Task: estimate the LDA result for Si2STe3 [Cm].
Answer: calculated VBM–CBM gap 0.25 eV

Q: What does r2SCAN give for monoclinic SbTe2 [C2/m, No. 12]?
A: The D_calc is 6.257 g/cm3, the mean nearest-neighbour distance is 2.890 Å, the lattice parameter a is 15.58 Å, the b is 4.259 Å, the length of lattice vector c is 6.323 Å and the β angle of the conventional unit cell is 107.5 degrees.

Task: estimate the PET-OMat-S (machine-learned potential) result for tetragonal Sc5Co4Fe [P4/mmm, No. 123].
Answer: wavenumber of the lowest-lying optical phonon at the Brillouin zone centre (negative if imaginary) 59.15 cm^-1

Q: What does r2SCAN give for rhombohedral ordered PbSe0.75Te0.25 [R3m, No. 160]?
A: The enthalpy of formation is -0.45 eV atom⁻¹.

Task: estimate the LDA result for tetragonal Ta3Tl [P4/mmm, No. 123] (at 4.5 GPa).
Answer: wavenumber of the lowest-lying optical phonon at the Brillouin zone centre (negative if imaginary) 113.7 cm^-1

Task: estimate the PBEsol result for orthorhombic HfNi5 [Cmmm, No. 65] (on the lattice of HfPd5).
Answer: total magnetic moment per atom 0.07 μB per atom

Q: What does MACE-MPA-0 (machine-learned potential) give for VFeF6 [R-3] (-1% biaxial strain in the (0001) plane)?
A: The wavenumber of the lowest-lying optical phonon at the Brillouin zone centre (negative if imaginary) is 58.33 cm^-1.

Task: estimate the v2-sregTM result for trigonal ZrNb2ReS8 [P3m1, No. 156] (-1.6% biaxial strain in the (0001) plane).
Answer: N(E) within ~0.4 eV of EF 0.595 states/eV per atom and maximum site-projected spin moment 0.317 μB

Task: estimate the PBEsol+SOC result for orthorhombic ScZn2 [Imma, No. 74] (on the lattice of TmZn2).
Answer: calculated VBM–CBM gap 0.00 eV

In experiments on CdGa2O4 (Fd-3m), the band gap is 3.5 eV (powder, diffuse reflectance).
Task: estimate the HSE06 result for tetragonal CdGa2O4 [P-42m, No. 111].
Answer: calculated direct band gap 3.105 eV

Task: estimate the r2SCAN result for MoSnS4 [I-4] (on the lattice of HfSnS4).
Answer: calculated VBM–CBM gap 0.24 eV

Q: What does GFN1-xTB (tight binding) give for 3C-SiC (-0.5% biaxial strain in the (111) plane)?
A: The E_strained − E_unstrained is 0.865 meV per atom and the ⟨σ∥⟩ (tension positive) is -2.508 GPa.

Q: What does r2SCAN give for tetragonal HfZrZnIn [I4/mmm, No. 139]?
A: The D_calc is 9.428 g/cm3, the mean nearest-neighbour distance is 2.927 Å, the lattice parameter a is 4.331 Å, the length of lattice vector c is 16.90 Å, the average distance between Zr and its 12 nearest neighbours is 3.039 Å and the average distance between Hf and its 12 nearest neighbours is 3.041 Å.

Task: estimate the MGGAC result for cubic Sr2Ge [Fm-3m, No. 225].
Answer: mh* (harmonic average over directions) 0.733 m_0

As measured, Si (cubic, Fd-3m) at ambient pressure has a density of 2300 kg/m³.
Q: What does r2SCAN give for Si [C2/m] (at 0.5 GPa)?
A: The lattice parameter a is 13.80 Å, the b is 3.839 Å, the length of lattice vector c is 6.323 Å, the D_calc is 2.244 g/cm3, the mean nearest-neighbour distance is 2.334 Å and the minimum distance from Si to its nearest neighbors is 2.312 Å.

Q: What does PET-OMat-S (machine-learned potential) give for tetragonal ZrRh2Ga [I4/mmm, No. 139]?
A: The enthalpy of formation is -0.87 eV atom⁻¹.

Q: What does LDA give for cubic In4Sb3N [P-43m, No. 215]?
A: The N(E) within ~0.4 eV of EF is 0.386 states/eV per atom and the InSb–InN mixing energy (F-43m endmembers as reference) is 194.7 meV per atom.

Task: estimate the HSE06 result for Mn2GaC MAX phase [P63/mmc].
Answer: total magnetic moment per atom 1.48 μB per atom

Q: What does HSE06 give for hexagonal Ti4AgSiN2 [P-6m2, No. 187]?
A: The calculated VBM–CBM gap is 0.00 eV.

Task: estimate the r2SCAN result for rhombohedral InGa3AlSb5 [R3m, No. 160].
Answer: lattice parameter a 4.402 Å, length of lattice vector c 54.03 Å, D_calc 5.274 g/cm3 and mean nearest-neighbour distance 2.674 Å

Q: What does PBEsol give for tetragonal MnSnAl [P4_2/mmc, No. 131] (on the lattice of MnGaAl) (remark: without LO-TO splitting)?
A: The highest phonon wavenumber at q = 0 (without LO–TO splitting) is 422 cm^-1.

Q: What does r2SCAN give for Ta4C3O [Pm-3m]?
A: The enthalpy of formation is -0.83 eV atom⁻¹.

Task: estimate the PET-OMAD-S (machine-learned potential) result for monoclinic Y6AlGaSe4 [C2/m, No. 12].
Answer: wavenumber of the lowest-lying optical phonon at the Brillouin zone centre (negative if imaginary) 66.99 cm^-1

Q: What does PET-OMAD-S (machine-learned potential) give for Ca3InO [Pm-3m]?
A: The Hill shear modulus is 34.00 GPa, the E_VRH is 83.83 GPa, the elastic constant C11 is 79.01 GPa, the elastic constant C12 is 38.88 GPa, the elastic constant C44 is 48.41 GPa and the Poisson's ratio (Voigt–Reuss–Hill average) is 0.233.

Q: What does PBEsol give for rhombohedral TaZrCrMo3 [R3m, No. 160]?
A: The bulk modulus is 225 GPa.

Task: estimate the PBEsol result for YInSe2 [R-3m].
Answer: bulk modulus 43 GPa

Q: What does r2SCAN give for cubic Li3NbS4 [P-43m, No. 215]?
A: The wavenumber of the lowest-lying optical phonon at the Brillouin zone centre (negative if imaginary) is 94.25 cm^-1.

Task: estimate the LDA result for orthorhombic Mg3Hf2ZrIr3Al3 [Imm2, No. 44] (remark: doubtful: it includes the strain energy of another functional's geometry).
Answer: enthalpy of formation -0.64 eV atom⁻¹

Q: What does HSE06 give for triclinic CuHg2As2O8 [P-1, No. 2]?
A: The total magnetic moment per atom is 0.08 μB per atom.

Q: What does PBEsol+SOC give for rhombohedral KRhF6 [R-3, No. 148]?
A: The N(E) within ~0.2 eV of EF is 0.761 states/eV per atom, the maximum site-projected spin moment is 1.138 μB and the maximum magnitude of the site-projected orbital moment is 0.206 μB.

Q: What does r2SCAN give for tetragonal BaAu2O2 [I4_1/amd, No. 141]?
A: The calculated direct band gap is 1.968 eV.

Q: What does HSE06 give for cubic ScRu3C [Pm-3m, No. 221]?
A: The N(E) within ~0.2 eV of EF is 0.296 states/eV per atom.